DFT results

Task: estimate the DFT-PBEsol result for zinc selenide(110) (film thickness 12.2 Å).
Answer: ionization potential 5.67 eV
Experiment gives it an ionisation energy of 6.82 eV ((110) face).

Task: estimate the DFT-PBEsol result for In1 N3 Sc1 Y1(110) in I4mm (film thickness 9.4 Å).
Answer: computed Eg^dir 0.870 eV